α-cadmium arsenide (I4_1/acd, no. 142)
functional: revPBE
a: 13.014 Å
cell length c: 26.195 Å
experimental value: a = 12.665, c = 25.516 Å (body-centred tetragonal I41/acd, single crystal, X-ray diffraction)

Sr-åkermanite (strontium magnesium disilicate) (P-42_1m, no. 113)
functional: LAK
atomic volume: 13.9 Å^3/atom
experimental value: volume 13.81 Å³/atom (293 K, diffraction)

B20 osmium monosilicide
functional: r²SCANh
a: 4.742 Å
experimental value: a = 4.731 Å (powder diffraction)

X2-Y2SiO5 (C2/c), on the r2SCAN structure
functional: r²SCAN with independent particles and HSE06's gap, where absorption reaches 1 per μm
calculated optical bandgap: 6.68 eV
experimental value: optical gap 6.69 eV (8 K)

La5Ge3 (P63/mcm)
functional: DFT-PBE
formation enthalpy: -0.70 eV/atom

Pd2MnSn (Fm-3m, no. 225)
functional: SCAN
spin magnetic moment of Mn: 4.20 Bohr magnetons
experimental value: ordered moment 4.2 μB (for Mn)

Ba3Ho2P4S16 (Pbcn, no. 60)
functional: r²SCAN+rVV10
remark: 4f levels left out
calculated band gap E_g: 2.68 eV

tetragonal CsPb2Br5, geometry: r2SCAN-rVV10
functional: QSGW with the vertex
calculated minimum vertical gap between the valence and conduction bands: 5.70 eV